{"formula": "potassium nickel trichloride (KNiCl3)", "sg": "Imma, orthorhombic", "xc": "r2SCANh", "V/N [Å3/atom]": 22.1, "observed": "KNiCl3 (P63cm): volume = 23.80 Å³/atom (diffraction)"}
{"formula": "potassium metavanadate (KVO3)", "sg": "Cmcm, orthorhombic", "xc": "r2SCAN+U", "V/N [Å3/atom]": 17.6, "observed": "KVO3 (Pbcm): volume = 15.87 Å³/atom (diffraction)"}
{"formula": "Ru4FeMgSb2", "sg": "I4_1/amd, tetragonal", "xc": "r2SCAN+rVV10", "V/N [Å3/atom]": 14.8}
{"formula": "Cr3KO8", "sg": "C2/m, monoclinic", "xc": "GGA-PBE", "V/N [Å3/atom]": 15.7, "observed": "volume = 14.89 Å³/atom (diffraction)"}
{"formula": "ZnMnO2", "sg": "P41212", "xc": "r2SCAN+U", "V/N [Å3/atom]": 13.1}
{"formula": "ordered Mg0.5Zn0.5S", "sg": "I-42d, tetragonal", "xc": "r²SCAN", "V/N [Å3/atom]": 21.1}
{"formula": "PtRhTbGe", "sg": "Pna2_1, orthorhombic", "xc": "GGA-PBE", "V/N [Å3/atom]": 18.1}
{"formula": "wilkmanite (trinickel tetraselenide)", "xc": "r2SCAN+rVV10", "V/N [Å3/atom]": 16.7, "observed": "volume = 16.79 Å³/atom (diffraction)"}
{"formula": "FrCuF3", "sg": "C2", "xc": "r²SCAN", "V/N [Å3/atom]": 17.8}
{"formula": "Ga6ZnTi3", "sg": "Cmmm, orthorhombic", "xc": "r²SCAN", "V/N [Å3/atom]": 15.2}
{"formula": "rhodium vanadate (RhVO4)", "sg": "P2_12_12, orthorhombic", "xc": "r²SCAN", "V/N [Å3/atom]": 9.9}
{"formula": "GaNi5Ca3", "sg": "Imma, orthorhombic", "xc": "r²SCAN", "V/N [Å3/atom]": 15.7}
{"formula": "MgZrIn2", "sg": "I4/mmm", "xc": "r²SCAN", "V/N [Å3/atom]": 22.0}
{"formula": "nadorite (PbSbO2Cl)", "xc": "r2SCAN+rVV10", "V/N [Å3/atom]": 18.6, "observed": "volume = 18.69 Å³/atom (diffraction)"}
{"formula": "LuTlS2", "sg": "R-3m, rhombohedral", "xc": "r2SCAN+rVV10", "V/N [Å3/atom]": 24.7}
{"formula": "Sc2Ac2SrO7", "sg": "I4/mmm, tetragonal", "xc": "r²SCAN", "V/N [Å3/atom]": 14.8}
{"formula": "RhYB", "sg": "P6_3/mmc, hexagonal", "xc": "r²SCAN", "V/N [Å3/atom]": 16.2}
{"formula": "La2CsI5", "sg": "P4/mbm, tetragonal", "xc": "HSE06+D3", "V/N [Å3/atom]": 39.1}
{"formula": "BeAlF5", "sg": "I-4", "xc": "r²SCAN", "V/N [Å3/atom]": 9.8}
{"formula": "HfTeSe", "sg": "Cm, monoclinic", "xc": "r2SCAN+rVV10", "V/N [Å3/atom]": 28.5}
{"formula": "PtAg2Br6", "sg": "R-3, rhombohedral", "xc": "rev-vdW-DF2", "V/N [Å3/atom]": 26.3}
{"formula": "Ni4O3F2", "sg": "P-3m1, trigonal", "xc": "GGA-PBE", "V/N [Å3/atom]": 10.8}
{"formula": "MnNiF4", "sg": "P2_12_12, orthorhombic", "xc": "r2SCAN+U", "V/N [Å3/atom]": 11.9}
{"formula": "MgNiGa", "sg": "Cmcm", "xc": "r²SCAN", "V/N [Å3/atom]": 14.4}
{"formula": "U2KO6", "sg": "P4/nmm, tetragonal", "xc": "r2SCAN+U", "V/N [Å3/atom]": 16.9}
{"formula": "CoLi2Br4", "sg": "Cmmm, orthorhombic", "xc": "r2SCAN+rVV10", "V/N [Å3/atom]": 22.2}
{"formula": "Cd2CaAs2", "sg": "P-3m1, trigonal", "xc": "GGA-PBE", "V/N [Å3/atom]": 24.8, "observed": "volume = 23.99 Å³/atom (diffraction)"}
{"formula": "ScZrCr4", "sg": "P-3m1", "xc": "r²SCAN", "V/N [Å3/atom]": 17.4}
{"formula": "half-Heusler NiGdSb", "xc": "r²SCAN", "V/N [Å3/atom]": 21.6}
{"formula": "KCr2F6", "sg": "P-1", "xc": "r2SCAN+U", "V/N [Å3/atom]": 14.9}
{"formula": "Fe2AgNa3O6", "sg": "P-3m1, trigonal", "xc": "r2SCAN+U", "V/N [Å3/atom]": 11.1}
{"formula": "ScLiGe2O6", "sg": "R-3, rhombohedral", "xc": "r²SCAN", "V/N [Å3/atom]": 10.1}